First-principles data

Compound  Space group  Functional  Volume per atom [Å3/atom]  expt.
Ga₂Cs₂AsPO  Cm  r²SCAN  26.0  -
Li₂SiO₃  Cmc2₁  rigid-ion Morse (force field)  10.0  volume 9.84 Å³/atom (diffraction)
Ag₅MgCa  I4̄m2  GGA-PBEsol  19.2  -
Hf3TiNb2CoSb2  Amm2  GGA-PBEsol  18.7  -
Au₂CaSiGe  Fmm2  GGA-PBEsol  19.4  -
NiGeO₃  R3̄  r²SCAN  9.6  -
Al₄IrBa  Pmma  HSE  21.3  -
SnK₂I₆  P2₁/c  GGA-PBEsol  40.0  -
AlSc₂Cu₃SiSe₈  P4̄  r²SCAN  23.9  -
Ti₃HfN₄  Pmmm  PET-OMat-S (machine-learned potential)  10.2  -
In₃Se₄  C2/m  rev-vdW-DF2  25.6  -
InAu₂Zr₃  P4/mmm  r²SCAN  20.3  -
V₃C  Pnma  r²SCAN  10.9  -
ThCs₂I₆  P3̄m1  GGA-PBEsol  46.1  -
Zn₂BeTe₃  Imm2  HSE  26.6  -
2H-NbTe₂  -  BEEF-vdW  27.8  NbTe2 (C2/m): volume 26.20 Å³/atom (diffraction)
Ga₅PtSc₃  P6̄2m  r²SCAN  17.4  -
Ca2PdO4  Fd-3m  MACE-MPA-0 (machine-learned potential)  14.9  -
Ru3Ir  P-6m2  GGA-PBEsol  13.5  -
Au₂CsP  Cmcm  HSE  32.4  -
Mg2Ni10As3P  C2  GGA-PBEsol  12.8  -
FeZr₃  P4/mmm  EAM (force field)  19.2  FeZr3 (Cmcm): volume 20.09 Å³/atom (diffraction)
wurtzite CdO  -  LDA  15.8  CdO (Fm-3m): volume 12.95 Å³/atom (diffraction)
Ni₂TaP₂  P3̄m1  r²SCAN  13.4  -